{"compound": "tetragonal CrMg3", "space_group": "I4/mmm", "method": "r2SCAN", "volume [Å³/atom]": 20.7}
{"compound": "SnZrSe2Te2", "space_group": "Cm", "system": "-1.2% biaxial strain in the (100) plane", "method": "r2SCAN+D3(BJ)", "volume [Å³/atom]": 29.1}
{"compound": "orthorhombic MnGe2SeTe2", "space_group": "Immm", "method": "r2SCAN", "remark": "not the ground state", "volume [Å³/atom]": 24.6}
{"compound": "tetragonal MgNa2SnS4", "space_group": "P-42m", "method": "r2SCAN", "volume [Å³/atom]": 25.8}
{"compound": "body-centered cubic Sn", "system": "P = 1.5 GPa", "experimental value": "Sn (I41/amd) at ambient pressure: volume = 27.05 Å³/atom (diffraction)", "method": "SCAN", "volume [Å³/atom]": 25.9}
{"compound": "orthorhombic MgLaPtIn3", "space_group": "Pmma", "method": "MACE-MPA-0 (machine-learned potential)", "volume [Å³/atom]": 23.7}
{"compound": "trigonal BaCo2Cl6", "space_group": "P-31m", "method": "PBEsol", "volume [Å³/atom]": 24.8}
{"compound": "trigonal Cu2Ag7", "space_group": "P-31m", "system": "P = 12 GPa", "method": "r2SCAN", "volume [Å³/atom]": 14.8}
{"compound": "tetragonal Sc4IrCu3", "space_group": "P4/mmm", "method": "r2SCAN", "volume [Å³/atom]": 16.8}
{"compound": "Zr3PdNi3Bi4", "space_group": "Pm", "method": "r2SCAN", "volume [Å³/atom]": 20.9}
{"compound": "ScIn5B2N8", "space_group": "P3m1", "method": "PBEsol", "volume [Å³/atom]": 13.1}
{"compound": "monoclinic Pb2YNbO6", "space_group": "C2/m", "system": "+0.8% (001) biaxial strain", "method": "r2SCAN", "volume [Å³/atom]": 14.5}
{"compound": "monoclinic SO3", "space_group": "P21/c", "system": "uniaxial strain ∥ [001]: -1%", "experimental value": "unstrained SO3 (P21/c): volume = 13.78 Å³/atom (diffraction)", "method": "SevenNet-0+D3(BJ) (machine-learned potential)", "volume [Å³/atom]": 13.4}
{"compound": "tetragonal Sn4PbSe5", "space_group": "I4/m", "system": "uniaxial strain ∥ [100]: +1.2%", "method": "PBEsol", "volume [Å³/atom]": 27.0}
{"compound": "trigonal MgZnMo2N4", "space_group": "P-3m1", "method": "PBEsol", "volume [Å³/atom]": 9.8}
{"compound": "orthorhombic Zr2Cu3Ga", "space_group": "Fmmm", "method": "r2SCAN", "volume [Å³/atom]": 15.8}
{"compound": "MgRuCuZn", "space_group": "Pmmm", "system": "+3.6% biaxial strain in the (001) plane", "method": "WC", "volume [Å³/atom]": 14.2}
{"compound": "Ta11Cr", "space_group": "Cmmm", "system": "+1.6% biaxial strain in the (001) plane", "method": "r2SCAN", "volume [Å³/atom]": 17.8}
{"compound": "orthorhombic HfZr2Pt4Ge2Si2", "space_group": "Immm", "method": "HSEsol", "volume [Å³/atom]": 16.2}
{"compound": "orthorhombic KRb3I4", "space_group": "Cmmm", "method": "PBEsol", "volume [Å³/atom]": 47.2}
{"compound": "rhombohedral Hg7Se6Te", "space_group": "R3m", "system": "P = 0.5 GPa", "method": "r2SCAN", "volume [Å³/atom]": 30.2}
{"compound": "orthorhombic ErRu2GaC", "space_group": "Cmcm", "method": "HSE06", "remark": "doubtful", "volume [Å³/atom]": 15.4}
{"compound": "La2MoO6", "space_group": "I-42m", "system": "at 3 GPa", "experimental value": "La2MoO6 (I-42m) at ambient pressure: volume = 14.85 Å³/atom (diffraction)", "method": "r2SCAN", "volume [Å³/atom]": 16.1}
{"compound": "rhombohedral BaGa2PbO6", "space_group": "R-3", "method": "B1WC", "volume [Å³/atom]": 15.3}
{"compound": "SrMgPd2Zn", "space_group": "I-4m2", "method": "TM", "volume [Å³/atom]": 20.4}
{"compound": "trigonal BaSrMn4O8", "space_group": "P-31m", "method": "PBEsol", "volume [Å³/atom]": 14.6}
{"compound": "monoclinic Ca2Ag2MnNi7", "space_group": "Pm", "method": "HSE06", "remark": "doubtful", "volume [Å³/atom]": 15.6}
{"compound": "trigonal InGa3N3Sb", "space_group": "P3m1", "method": "PET-OMAD-S (machine-learned potential)", "volume [Å³/atom]": 16.0}
{"compound": "trigonal Ga4AlBAs6", "space_group": "P3m1", "system": "+2% (11-20) biaxial strain", "method": "SevenNet-0 (machine-learned potential)", "volume [Å³/atom]": 22.3}
{"compound": "AuCuFe2O4", "space_group": "P-6m2", "system": "-2.4% biaxial strain in the (0001) plane", "method": "PET-OMat-S (machine-learned potential)", "volume [Å³/atom]": 11.8}
{"compound": "orthorhombic La2Cu2AlGa5", "space_group": "Amm2", "system": "uniaxial strain ∥ [001]: -1.2%", "method": "HSE06", "volume [Å³/atom]": 19.3}
{"compound": "In3BSb4", "space_group": "Amm2", "method": "PBEsol", "volume [Å³/atom]": 30.0}